| compound | symmetry | system | measured | theory | remark | result |
|---|---|---|---|---|---|---|
| Fe3In | Pm-3m | - | - | PBEsol+DMFT | - | highest long-lived on-site d-electron moment in the paramagnetic (PM) phase 2.097 μ_B; largest instantaneous d-shell magnetic moment 2.488 μ_B |
| Tl2SCl6 | Immm | - | - | DFT-r2SCAN | - | enthalpy of formation -0.7 eV per atom |
| AuCuAl2Se4 | I-4 | - | - | DFT-HSE06 | - | conduction-band effective mass 0.14 m0 |
| In2GaAlSb2P2 | P1 | - | - | HISS+SOC | doubtful: it includes the strain energy of another functional's geometry | mixing energy relative to In2GaAlP4 and In2GaAlSb4 in the I-4 structure 34.38 meV per atom |
| Lu3NbO7 | Cmcm | - | Lu3NbO7 (alloy, Fm-3m): band gap 3.8 eV (absorption edge in optical transmission) | DFT-HSE06 | - | calculated E_g (direct) 4.452 eV; hole effective mass m_h* harmonically averaged over directions 2.065 m0; G_Hill 76.92 GPa; aggregate Young's modulus Y (VRH) 198.2 GPa; ν_H 0.288; polycrystalline longitudinal sound velocity 5.427 km s⁻¹ |
| CaIn2TiO6 | R3 | at 9 GPa | - | r2SCAN+D3(BJ) | - | average ε_∞ 4.498; mean long-wavelength refractive index 2.121; n_e − n_o -0.087 |
| CuAlSnSe4 | I-4 | +1% biaxial strain in the (001) plane | - | DFT-PBEsol | - | wavenumber of the lowest-lying optical phonon at the Brillouin zone centre (negative if imaginary) 64.27 cm⁻¹ |
| PdNiO2 | R-3m | +1% biaxial strain in the (0001) plane | - | DFT-r2SCAN | - | wavenumber of the lowest-lying optical phonon at the Brillouin zone centre (negative if imaginary) 146.5 cm⁻¹ |
| NaSrAt3 | P63/mmc | at 3 GPa | - | DFT-r2SCAN | - | calculated VBM–CBM gap 2.1 eV |
| zinc-blende indium monoantimonide | - | at 2 GPa | InSb (cubic, F-43m) at ambient pressure: band gap 0.18 eV (300 K) | DFT-r2SCAN | - | calculated VBM–CBM gap 0.3 eV |
| LaRu2Al2 | I4/mmm | - | - | r2SCAN+SOC | - | calculated VBM–CBM gap 0.0 eV |
| Ba2NiCu | R3m | on the lattice of Ba2PtCu | - | DFT-r2SCAN | - | phonon-limited in-plane resistivity ρ_ab at 300 K 41.55 μΩ·cm; c-axis electron-phonon resistivity at 300 K 45.78 μΩ·cm; electron-phonon coupling parameter 0.386; electron mean free path at 300 K 5.245 nm |
| KLi2BiS4 | I-42m | - | - | SevenNet-0 (machine-learned potential) | - | G_Hill 9.54 GPa; aggregate Young's modulus Y (VRH) 25.23 GPa; C11 47.52 GPa; C12 23.98 GPa; C13 16.79 GPa; C33 23.27 GPa |
| ZnCo3Al2 | P4/mmm | - | - | DFT-PBEsol | - | bulk modulus K 192 GPa |
| scheelite-type LuVO4 | I41/a | - | - | DFT-PBEsol | - | static relative permittivity 17 |
| NaCdIrH6 | F-43m | - | - | DFT-PBEsol | - | volume per atom 9 Å³/atom |